MgSn2O3 [P21/m], +2.4% uniaxial strain along [010] by PET-OMat-S+D3(BJ) (machine-learned potential) → mean atomic volume 17 Å³/atom
Li2TiF6 [P4_2/mnm] by PET-OMat-S+D3(BJ) (machine-learned potential) → mean atomic volume 11 Å³/atom [experiment: volume = 10.64 Å³/atom (diffraction)]
WVO4 [Cmmm], +1% biaxial strain in the (001) plane by DFT-LDA → mean atomic volume 10 Å³/atom
ScYAl2O6 [R32] by MACE-MPA-0 (machine-learned potential) → mean atomic volume 10 Å³/atom
PSbO4 [Cmmm] by SevenNet-0 (machine-learned potential) → mean atomic volume 11 Å³/atom
TiAl [P4/nmm] by GGA-PBE → mean atomic volume 17 Å³/atom
AlOCl [Pmmn], ε_[100] = -2%, uniaxial by PBE+D3 → mean atomic volume 15 Å³/atom [experiment: unstrained AlOCl (Pmmn): volume = 16.71 Å³/atom (diffraction)]
HfSnS4 [I-4m2] by r²SCAN → mean atomic volume 25 Å³/atom
FeCoPdNi [Pmmm] by PET-OMat-S (machine-learned potential) → mean atomic volume 12 Å³/atom
CoNi3Si8 [P4/mmm] by MACE-MPA-0 (machine-learned potential) → mean atomic volume 13 Å³/atom
Na4VO4 [I-4] by GGA-PBEsol → mean atomic volume 18 Å³/atom
Cs3AgO [P6_3/mmc], under biaxial strain of -1% in the (10-10) plane by GGA-PBEsol → mean atomic volume 38 Å³/atom
Zn4S3Se [Pm] by Stillinger-Weber (force field) → mean atomic volume 21 Å³/atom
Li2SrNb2O7 [Cmcm], under biaxial strain of +1.5% in the (001) plane by GGA-PBE → mean atomic volume 12 Å³/atom [experiment: unstrained Li2SrNb2O7 (Cmcm): volume = 11.74 Å³/atom (diffraction)]
TiV2MoN4 [P3m1], ordered P3m1 structure with 9% unlike-atom pairs by SevenNet-l3i5 (machine-learned potential) → mean atomic volume 10 Å³/atom
SiO2 [C2/c], ε_[010] = -1.5%, uniaxial by non-SCC DFTB (tight binding) → mean atomic volume 14 Å³/atom [experiment: unstrained SiO2 (C2/c): volume = 17.22 Å³/atom (diffraction)]
ThFe4Al8 [I4/mmm] by r²SCAN (remark: doubtful) → mean atomic volume 15 Å³/atom
vacancy-ordered double perovskite Cs2SnI6, under biaxial strain of -3% in the (001) plane by r²SCAN → mean atomic volume 45 Å³/atom [experiment: unstrained Cs2SnI6 (Fm-3m): volume = 43.67 Å³/atom (293 K, diffraction)]
InGa2P3 [I-4m2], ε_[100] = -3.6%, uniaxial by MACE-MPA-0 (machine-learned potential) → mean atomic volume 22 Å³/atom
Ni3MgO4 [Pm-3n] by r²SCAN → mean atomic volume 9 Å³/atom
Au2In3Sb [R3m] by PET-OMAD-S (machine-learned potential) → mean atomic volume 24 Å³/atom
SnSi3 [R3m] by GFN1-xTB (tight binding) → mean atomic volume 24 Å³/atom
SnGe3 [R3m] by GFN1-xTB (tight binding) → mean atomic volume 26 Å³/atom
LiFeHf2O6 [Amm2] by r²SCAN (remark: not the ground state) → mean atomic volume 14 Å³/atom
Ga3NPAs [P3m1] by PET-MAD-S 1.6 (machine-learned potential) → mean atomic volume 18 Å³/atom
MnFe2 [P-3m1], +0.75% biaxial strain in the (10-10) plane by MEAM (force field) → mean atomic volume 12 Å³/atom
AlBN2 [P-6m2] by rev-vdW-DF2 → mean atomic volume 11 Å³/atom
HfTi2Si3 [Cmmm] by r²SCAN → mean atomic volume 15 Å³/atom
cubic PbZrO3 [Pm-3m] by DFT-LDA → mean atomic volume 14 Å³/atom [experiment: PbZrO3 (Pbam): volume = 14.27 Å³/atom (100 K, diffraction)]
Sn2GeTe3 [P-3m1], under biaxial strain of -0.8% in the (10-10) plane by GGA-PBEsol → mean atomic volume 29 Å³/atom
Ge7Si3 [R3m], at 1 GPa by DFT-LDA → mean atomic volume 21 Å³/atom
ScSn3Si4 [Pm-3m] by PET-OMat-S (machine-learned potential) → mean atomic volume 22 Å³/atom